First-principles data

## ZrSSe (space group P21/m), +0.75% biaxial strain in the (100) plane
r2SCAN+D3(BJ) results
remark: without LO-TO splitting
highest phonon wavenumber at q = 0 (without LO–TO splitting): 313 cm⁻¹

## CaF2 (space group Fm-3m)
r2SCAN+D4 results
remark: without LO-TO splitting
highest phonon wavenumber at q = 0 (without LO–TO splitting): 331 cm⁻¹
expt.: highest zone-centre phonon 323 cm⁻¹ (fluorite, single crystal, 300 K, Raman spectroscopy)

## Zn2CuMg (space group #139)
DFT-r2SCAN results
remark: without LO-TO splitting
highest phonon wavenumber at q = 0 (without LO–TO splitting): 302 cm⁻¹

## AcNaSbH (space group #187), +1% uniaxial deformation along [0001]
rVV10 results
remark: without LO-TO splitting
highest phonon wavenumber at q = 0 (without LO–TO splitting): 784 cm⁻¹

## In3Ga2Bi5 (space group R3m), on the lattice of In3Ga2Sb5
DFT-PBEsol results
remark: without LO-TO splitting
highest phonon wavenumber at q = 0 (without LO–TO splitting): 195 cm⁻¹

## Nb2AsP (space group #7)
PET-OMat-S+D3(BJ) (machine-learned potential) results
remark: without LO-TO splitting
highest phonon wavenumber at q = 0 (without LO–TO splitting): 375 cm⁻¹

## NbGaBa2O6 (space group #225)
PET-OMAD-S (machine-learned potential) results
remark: without LO-TO splitting
highest phonon wavenumber at q = 0 (without LO–TO splitting): 753 cm⁻¹

## InIr3 (space group #221)
PET-MAD-S 1.6 (machine-learned potential) results
remark: without LO-TO splitting
highest phonon wavenumber at q = 0 (without LO–TO splitting): 197 cm⁻¹

## In2Si2S3O3 (space group #1)
SevenNet-0 (machine-learned potential) results
remark: without LO-TO splitting
highest phonon wavenumber at q = 0 (without LO–TO splitting): 746 cm⁻¹

## InAg2Ti (space group #216)
DFT-PBEsol results
remark: without LO-TO splitting
highest phonon wavenumber at q = 0 (without LO–TO splitting): 207 cm⁻¹

## OsFrF6 (space group #166), (10-10)-plane biaxial strain: +2%
DFT-HSE06 results
remark: without LO-TO splitting
highest phonon wavenumber at q = 0 (without LO–TO splitting): 691 cm⁻¹

## Sn2GeSi5 (space group #156), +1.6% biaxial strain in (0001), no Poisson relaxation
DFT-r2SCAN results
remark: without LO-TO splitting
highest phonon wavenumber at q = 0 (without LO–TO splitting): 453 cm⁻¹

## Sc2Bi2SrO7 (space group #155)
DFT-PBEsol results
remark: without LO-TO splitting
highest phonon wavenumber at q = 0 (without LO–TO splitting): 775 cm⁻¹

## 4H-SnS2, under +2.25% shear between [1-100] and [11-20]
PET-OMat-S+D3(BJ) (machine-learned potential) results
remark: without LO-TO splitting
highest phonon wavenumber at q = 0 (without LO–TO splitting): 358 cm⁻¹
expt.: unstrained SnS2 (P-3m1): highest zone-centre phonon 339 cm⁻¹ (single crystal, room-temperature far-infrared reflectivity)

## BeIn2SnAs2P2 (space group C2), at 2 GPa
DFT-r2SCAN results
remark: without LO-TO splitting
highest phonon wavenumber at q = 0 (without LO–TO splitting): 548 cm⁻¹

## In2Ga2SbAs3 (space group P3m1)
DFT-PBEsol results
remark: without LO-TO splitting
highest phonon wavenumber at q = 0 (without LO–TO splitting): 252 cm⁻¹

## PbTi2 (space group #63)
DFT-PBEsol results
remark: without LO-TO splitting
highest phonon wavenumber at q = 0 (without LO–TO splitting): 253 cm⁻¹

## AlClBrI (space group P21/m)
r2SCAN+D3(BJ) results
remark: without LO-TO splitting
highest phonon wavenumber at q = 0 (without LO–TO splitting): 551 cm⁻¹

## SiP (space group #12), +3% uniaxial deformation along [010]
PET-MAD-S 1.6+D3(BJ) (machine-learned potential) results
remark: without LO-TO splitting
highest phonon wavenumber at q = 0 (without LO–TO splitting): 521 cm⁻¹
expt.: unstrained SiP (Cmc21): highest zone-centre phonon 554 cm⁻¹ (polarised Raman)

## Ge4S3Te (space group C2/m)
PET-OMAD-S (machine-learned potential) results
remark: without LO-TO splitting
highest phonon wavenumber at q = 0 (without LO–TO splitting): 205 cm⁻¹

## Zr2Au3 (space group P4/nmm)
MACE-MPA-0 (machine-learned potential) results
remark: without LO-TO splitting
highest phonon wavenumber at q = 0 (without LO–TO splitting): 187 cm⁻¹

## MnPt2Ga (space group Fm-3m)
DFT-r2SCAN results
remark: without LO-TO splitting
highest phonon wavenumber at q = 0 (without LO–TO splitting): 219 cm⁻¹

## IrZrP (space group #216)
PET-OMAD-S (machine-learned potential) results
remark: without LO-TO splitting
highest phonon wavenumber at q = 0 (without LO–TO splitting): 252 cm⁻¹

## InLaMg2Si (space group #107)
PET-OMat-S (machine-learned potential) results
remark: without LO-TO splitting
highest phonon wavenumber at q = 0 (without LO–TO splitting): 293 cm⁻¹